First-principles data

Within r2SCAN, BaSn2Te4Tl2 in C2/m, #12 is found to have a lattice constant a of 18.57 Å, a lattice constant b of 4.485 Å, a lattice constant c of 9.029 Å, a density of 6.431 g/cm³, a mean distance to the nearest neighbour of 3.090 Å and a β of the conventional cell of 117.3 °.
Within r2SCAN, Co2CrGa in I4/mmm, #139 is found to have a lattice constant a of 4.014 Å, a lattice constant c of 5.667 Å, a mean distance to the nearest neighbour of 2.457 Å and a mean distance from Ga to its 8 nearest neighbours of 2.457 Å.
C54-titanium disilicide ((100)-plane biaxial strain: -1.6%) was studied in r2SCAN, where its lattice constant a equals 4.805 Å, its lattice constant b equals 8.100 Å, its lattice constant c equals 8.382 Å, its density equals 4.237 g/cm³, its mean distance to the nearest neighbour equals 2.501 Å and its shortest distance from Ti to its first shell of neighbours equals 2.515 Å. When TiSi2 (Fddd) is measured, a = 4.8, b = 8.27, c = 8.55 Å (quoted from Rosenkranz and Frommeyer, on the paper's own axes). When unstrained TiSi2 (Fddd) is measured, the density is 4.07 g/cm³.
MoTa10W in C2/m, #12 was studied in r2SCAN, where its lattice constant a equals 5.710 Å, its lattice constant b equals 9.223 Å, its lattice constant c equals 8.504 Å, its density equals 16.42 g/cm³, its mean distance to the nearest neighbour equals 2.800 Å and its β of the conventional cell equals 109.4 °.
Within PBEsol, MoNi in P2_1/m, #11 is found to have a lattice constant a of 2.574 Å, a lattice constant b of 4.184 Å, a lattice constant c of 4.741 Å, a density of 10.11 g/cm³, a mean distance to the nearest neighbour of 2.525 Å and a β of the conventional cell of 95.44 °.
NiAs-type baria in P6_3/mmc, #194 was studied in r2SCAN, where its lattice constant a equals 3.786 Å, its lattice constant c equals 6.615 Å, its density equals 6.202 g/cm³, its mean distance to the nearest neighbour equals 2.741 Å and its mean distance from Ba to its 6 nearest neighbours equals 2.741 Å. Experiment gives BaO (rock salt, Fm-3m) a density of 5.992 g/cm³ (298 K, X-ray density).
InGa4Sb5 in R3m (at 1.5 GPa) was studied in r2SCAN, where its lattice constant a equals 4.354 Å, its lattice constant c equals 53.46 Å, its density equals 5.689 g/cm³, its mean distance to the nearest neighbour equals 2.645 Å, its shortest distance from Ga to its first shell of neighbours equals 2.624 Å and its longest distance from Ga to its first shell of neighbours equals 2.655 Å.
SrPtGe3 in Fmm2 was studied in r2SCAN, where its lattice constant a equals 6.376 Å, its lattice constant b equals 6.384 Å, its lattice constant c equals 10.13 Å, its density equals 8.068 g/cm³, its mean distance to the nearest neighbour equals 2.664 Å and its mean distance from Ge to its 4 nearest neighbours equals 2.617 Å.
Within r2SCAN, AlInSc4 in P-6m2, #187 is found to have a lattice constant a of 4.963 Å, a lattice constant c of 6.236 Å, a density of 4.015 g/cm³ and a mean distance to the nearest neighbour of 2.923 Å.
MgCd4S5 in R3m (-3.6% biaxial strain in the (11-20) plane) was studied in HSE06, where its lattice constant a equals 4.060 Å, its lattice constant c equals 48.75 Å, its density equals 4.386 g/cm³, its mean distance to the nearest neighbour equals 2.483 Å, its shortest distance from Cd to its first shell of neighbours equals 2.509 Å and its longest distance from Cd to its first shell of neighbours equals 2.523 Å.
Within HSE06+D3, MoCl6 in P-31m (at 1 GPa) is found to have a lattice constant a of 6.004 Å, a lattice constant c of 5.514 Å, a density of 2.978 g/cm³, a mean distance to the nearest neighbour of 2.273 Å, a shortest distance from Mo to its first shell of neighbours of 2.273 Å and a longest distance from Mo to its first shell of neighbours of 2.273 Å.
Hf4S5Te3 in Pm was studied in r2SCAN+D3(BJ), where its lattice constant a equals 6.475 Å, its lattice constant b equals 3.758 Å, its lattice constant c equals 12.80 Å, its density equals 6.709 g/cm³, its mean distance to the nearest neighbour equals 2.618 Å and its β of the conventional cell equals 92.81 °.
Within r2SCAN, AgAlGa2Y in F222, #22 is found to have a lattice constant a of 5.844 Å, a lattice constant b of 5.848 Å, a lattice constant c of 11.08 Å, a density of 6.372 g/cm³, a mean distance to the nearest neighbour of 2.629 Å and a mean distance from Ag to its 8 nearest neighbours of 2.760 Å.
Within r2SCAN, CGeV2 in P6_3/mmc, #194 is found to have a lattice constant a of 3.001 Å, a lattice constant c of 12.03 Å, a density of 6.599 g/cm³ and a mean distance to the nearest neighbour of 2.177 Å. As measured, CGeV2 (P63/mmc) has a = 3.003, c = 12.256 Å (powder XRD) and a density of 6.49 g/cm³ (theoretical density from lattice parameters).
NaCeSe2 in R-3m was studied in PBEsol, where its lattice constant a equals 4.235 Å, its lattice constant c equals 20.58 Å, its density equals 5.004 g/cm³ and its mean distance to the nearest neighbour equals 2.961 Å. Measurements on it find a = 4.303 Å (α-NaFeO2 type, hexagonal axes).
Within r2SCAN, GeMn2 in P6_3/mmc, #194 ((0001)-plane biaxial strain: +1%) is found to have a lattice constant a of 4.288 Å, a lattice constant c of 5.275 Å, a density of 7.215 g/cm³, a mean distance to the nearest neighbour of 2.530 Å, a shortest distance from Ge to its first shell of neighbours of 2.476 Å and a longest distance from Ge to its first shell of neighbours of 2.805 Å.
ZrRuSb in F-43m was studied in r2SCAN, where its lattice constant a equals 6.315 Å, its density equals 8.284 g/cm³, its mean distance to the nearest neighbour equals 2.734 Å and its mean distance from Zr to its 4 nearest neighbours equals 2.734 Å.
Within r2SCAN, Mg2TiSn in P4/mmm is found to have a lattice constant a of 4.230 Å, a lattice constant c of 4.411 Å, a density of 4.526 g/cm³ and a mean distance to the nearest neighbour of 2.991 Å.
Within r2SCAN, Ba2Ga3Si in P6/mmm, #191 ((11-20)-plane biaxial strain: -3%) (remark: doubtful: two programs disagree under PBEsol) is found to have a lattice constant a of 8.499 Å.
Within r2SCAN, Pd8STe in P-4, #81 is found to have a lattice constant a of 5.293 Å, a lattice constant c of 5.721 Å, a density of 10.48 g/cm³, a mean distance to the nearest neighbour of 2.429 Å, a shortest distance from S to its first shell of neighbours of 2.398 Å and a longest distance from S to its first shell of neighbours of 2.433 Å.
Within r2SCAN+D3(BJ), N2S6V in R3, #146 ((0001)-plane biaxial strain: +1.5%) is found to have a lattice constant a of 5.602 Å, a lattice constant c of 17.56 Å, a density of 2.832 g/cm³, a mean distance to the nearest neighbour of 1.772 Å, a shortest distance from V to its first shell of neighbours of 2.317 Å and a longest distance from V to its first shell of neighbours of 2.324 Å.
Within HSE06, glaserite-type Cs3Mo2NaO8 is found to have a lattice constant a of 6.407 Å, a lattice constant c of 8.289 Å, a density of 4.178 g/cm³, a mean distance to the nearest neighbour of 2.091 Å and a mean distance from Mo to its 4 nearest neighbours of 1.759 Å. In experiments on it, a = 6.344, c = 8.219 Å (powder, 295 K, X-ray diffraction).
Within r2SCAN, AcKSe2 in R-3m is found to have a lattice constant a of 4.576 Å, a lattice constant c of 22.95 Å, a density of 5.076 g/cm³, a mean distance to the nearest neighbour of 3.200 Å, a shortest distance from K to its first shell of neighbours of 3.401 Å and a longest distance from K to its first shell of neighbours of 3.401 Å.
Mg2Ge (dimagnesium germanide) in P-62m, #189 was studied in r2SCAN, where its lattice constant a equals 7.097 Å, its lattice constant c equals 4.100 Å, its density equals 3.377 g/cm³ and its mean distance to the nearest neighbour equals 2.753 Å. When Mg2Ge (Fm-3m) is measured, the density is 3.09 g/cm³ (298 K).
Within r2SCAN, Ga2AlAs3 in P3m1 (at 1 GPa) is found to have a lattice constant a of 3.993 Å, a lattice constant c of 9.777 Å, a density of 4.812 g/cm³, a mean distance to the nearest neighbour of 2.443 Å, a shortest distance from As to its first shell of neighbours of 2.441 Å and a longest distance from As to its first shell of neighbours of 2.449 Å.
Within r2SCAN, Ba3Ga3Ge2O14Sb in P321, #150 is found to have a lattice constant a of 8.621 Å, a lattice constant c of 5.220 Å, a density of 5.497 g/cm³ and a mean distance to the nearest neighbour of 1.914 Å.
Nb3Ru in Fm-3m, #225 was studied in r2SCAN, where its lattice constant a equals 6.432 Å, its density equals 9.482 g/cm³ and its mean distance to the nearest neighbour equals 2.785 Å.
Within r2SCAN+rVV10, GaGeTe (gallium germanium telluride) in C2/m, #12 (+2.25% axial strain in the [100] direction) is found to have a lattice constant a of 7.174 Å, a lattice constant b of 4.031 Å, a lattice constant c of 11.88 Å, a density of 5.331 g/cm³, a mean distance to the nearest neighbour of 2.505 Å and a shortest distance from Ge to its first shell of neighbours of 2.426 Å. When unstrained GaGeTe (rhombohedral, R-3m) is measured, the density is 5.46 g/cm³ (calculated from lattice parameters, X-ray).
Fe2GaTi3 in P4/mmm, #123 was studied in r2SCAN, where its lattice constant a equals 2.936 Å, its lattice constant c equals 9.483 Å, its density equals 6.603 g/cm³ and its mean distance to the nearest neighbour equals 2.578 Å.
Within PBEsol, AgLa2Sc in P4mm, #99 is found to have a lattice constant a of 3.558 Å, a lattice constant c of 8.417 Å, a density of 6.711 g/cm³ and a mean distance to the nearest neighbour of 3.121 Å.
epsilon-indium(II) selenide in P-6m2, #187 was studied in HSE06+D3, where its lattice constant a equals 4.028 Å, its lattice constant c equals 17.12 Å, its density equals 5.352 g/cm³, its mean distance to the nearest neighbour equals 2.640 Å, its shortest distance from In to its first shell of neighbours equals 2.639 Å and its longest distance from In to its first shell of neighbours equals 2.789 Å. In experiments on InSe (P-6m2), a = 4.005, c = 16.64 Å (X-ray diffraction). In experiments on InSe (phase not stated), the density is 5.55 g/cm³.
Ba2Cd3Ge4Mg in C222, #21 ((001)-plane biaxial strain: -0.5%) was studied in r2SCAN, where its lattice constant a equals 6.604 Å, its lattice constant b equals 11.25 Å, its lattice constant c equals 6.672 Å, its density equals 6.209 g/cm³, its mean distance to the nearest neighbour equals 2.847 Å and its shortest distance from Mg to its first shell of neighbours equals 2.760 Å.